Calculated properties

| crystal | symmetry | case | method | computed band gap [eV] | observed |
|---|---|---|---|---|---|
| ordered Cd0.5Hg0.5O | Pmmn, #59 | - | HSE06+D3(BJ) | 0.0 | - |
| ZrMo2O8 | C2/c | -2.4% uniaxial strain along [010] | DFT (r2SCAN) | 3.3 | - |
| TiAgZnGa | P4mm, #99 | - | DFT (LDA) | 0.0 | - |
| AlSiO3 | P-31m, #162 | - | DD-r2SCANH | 6.6 | - |
| ordered AlP0.75As0.25 | Pmm2, #25 | - | PBEsol+D3 | 1.2 | - |
| Ba2Au4ZnGaIn2 | C222, #21 | - | HSE12s | 0.0 | - |
| Hf3SSe2Te3 | P3m1, #156 | ε_biax = -4.5% in the (0001) plane | rev-vdW-DF2 | 0.0 | - |
| Hf5Ta3V4 | I4mm, #107 | - | HSEsol | 0.0 | - |
| ordered In0.75Ga0.25N | Cm, #8 | - | DFT-PBEsol | 0.0 | - |
| Sn3ZnO4 | Amm2, #38 | - | r2SCAN0 | 2.2 | - |
| HfSnS4 | C2/m, #12 | - | HSE12s | 1.1 | - |
| Ni5SnSb | P4/mmm, #123 | - | DFT (r2SCAN) | 0.0 | - |
| Ca2SF2 | P-3m1 | - | vdW-DF-C09 | 3.7 | - |
| ScInSb2Se6 | Pm, #6 | - | HSEsol | 0.4 | - |
| Sr3GeO5 | P-43m, #215 | at a pressure of 5 GPa | hybrid DFT (HSE06) | 4.0 | - |
| Cs2CaS2 | Ibam | - | r2SCAN+D3(BJ)-ATM | 3.1 | - |
| K3SbSe3 | R3m, #160 | keeping the K3SbTe3 lattice | hybrid DFT (HSE06) | 2.9 | - |
| Y6Mg2AlIn3 | I4mm | on the lattice of Y6Zn2AlIn3 | hybrid DFT (HSE06) | 0.0 | - |
| LaCuS2 | P3m1, #156 | - | r2SCANh | 2.5 | - |
| TaW5Rh2 | P-4m2, #115 | - | hybrid DFT (HSE06) | 0.0 | - |
| Lu2O2Te | P-3m1, #164 | keeping the Lu2O2Se lattice | DFT-PBEsol | 0.5 | - |
| Cd4MgZnSe5Te | Cm, #8 | ε_biax = -3% in the (001) plane | DFT (LDA) | 0.5 | - |
| orthorhombic perovskite LaGaO3 | - | - | DFT (r2SCAN) | 4.4 | band gap 4.4 eV |
| B3N2P | I-4m2 | +1.5% biaxial strain in the (110) plane | hybrid DFT (HSE06) | 2.1 | - |